* ordered SnS₁.₂₅Se₀.₇₅ in No. 8, -3% (001) biaxial strain: DFT (PBEsol) cell volume per atom 23.2 Å³/atom
* ordered Mg₀.₁₂₅Cd₀.₃₇₅Zn₀.₅O in No. 156: MACE-MPA-0 (machine-learned potential) cell volume per atom 14.0 Å³/atom
* SiSe₂ in No. 72, +0.75% (100) biaxial strain: PBE+D3(BJ) cell volume per atom 27.3 Å³/atom [measured: unstrained SiSe2 (Ibam): volume = 28.25 Å³/atom (diffraction)]
* ideal β-cristobalite GeO2 in Fd-3m: PET-OMat-S (machine-learned potential) cell volume per atom 21.2 Å³/atom [measured: GeO2 (P42/mnm): volume = 9.20 Å³/atom (diffraction)]
* RuCoNiAl in No. 216: DFT (PBE) cell volume per atom 12.3 Å³/atom
* Bi₈Te₉ in No. 166: PET-OMAD-S+D3(BJ) (machine-learned potential) cell volume per atom 31.6 Å³/atom [measured: volume = 34.02 Å³/atom (diffraction)]
* Ba6SnPbO2 in Fm-3m: SevenNet-0 (machine-learned potential) cell volume per atom 34.0 Å³/atom
* Ag₄AsF in No. 166: DFT (PBEsol) cell volume per atom 16.6 Å³/atom
* ordered W₀.₅Mo₀.₅SSe in No. 187, ε_[1-100] = +2%, uniaxial: r²SCAN+rVV10 cell volume per atom 19.6 Å³/atom
* alpha-AlF₃: PET-OMat-S (machine-learned potential) cell volume per atom 11.6 Å³/atom [measured: volume = 10.90 Å³/atom (diffraction)]
* ZrSi2NbN4 in Cmmm: DFT (PBE) cell volume per atom 11.1 Å³/atom
* Ta₆PtAl in No. 200: PET-OMAD-S (machine-learned potential) cell volume per atom 16.9 Å³/atom
* zinc-blende ZnTe, -0.5% (001) biaxial strain: PET-OMat-S (machine-learned potential) cell volume per atom 29.4 Å³/atom [measured: unstrained ZnTe (F-43m): volume = 28.22 Å³/atom (diffraction)]
* calcite-type AlBO₃, +3% (0001) biaxial strain: r2SCAN meta-GGA cell volume per atom 8.3 Å³/atom [measured: unstrained AlBO3 (R-3c): volume = 7.91 Å³/atom (diffraction)]
* TeGeO₄ in No. 65: SevenNet-0 (machine-learned potential) cell volume per atom 12.2 Å³/atom
* Na₄SnS₄ in No. 114, ε_[110] = -2%, uniaxial: DFT-LDA cell volume per atom 22.1 Å³/atom
* Hf₃CrN₄ in No. 221: MACE-MPA-0 (machine-learned potential) cell volume per atom 11.1 Å³/atom
* ordered InP₀.₇₅As₀.₂₅ in No. 38: GFN1-xTB (tight binding) cell volume per atom 26.9 Å³/atom
* In5P2As2Sb in Imm2, -3% biaxial strain in the (001) plane: PET-OMAD-S+D3(BJ) (machine-learned potential) cell volume per atom 26.6 Å³/atom
* CsO₃Cl in No. 160, +0.75% (11-20) biaxial strain: DFT (PBE) cell volume per atom 21.8 Å³/atom [measured: unstrained CsO3Cl (R3m): volume = 19.67 Å³/atom (298 K, diffraction)]
* Pd in No. 225: DFT (PBE) cell volume per atom 15.5 Å³/atom [measured: volume = 14.71 Å³/atom (diffraction)]
* Nb₂S₅ in No. 139: DFT (PBEsol) cell volume per atom 33.7 Å³/atom
* Cd2PCl in R3m, +1.6% biaxial strain in the (0001) plane: PET-OMat-S (machine-learned potential) cell volume per atom 30.0 Å³/atom
* TlPbCl2Br in Pmma, at 6 GPa: DFT (PBEsol) cell volume per atom 25.2 Å³/atom